First-principles data

AK13 run on Be₆NiO₈ [Fm3̄m] finished: average high-frequency dielectric constant = 4.232, directionally averaged long-wavelength refractive index = 2.057, double refraction (ne − no) = 0.000
LDA run on clinopyroxene MgGeO3 [C2/c] finished: calculated largest spacing between adjacent energy levels near the Fermi level = 2.739 eV, calculated occupied-unoccupied gap = 2.739 eV [experiment: MgGeO3 (Pbca): optical gap 5.68 eV (polycrystal, 295 K, diffuse reflectance)]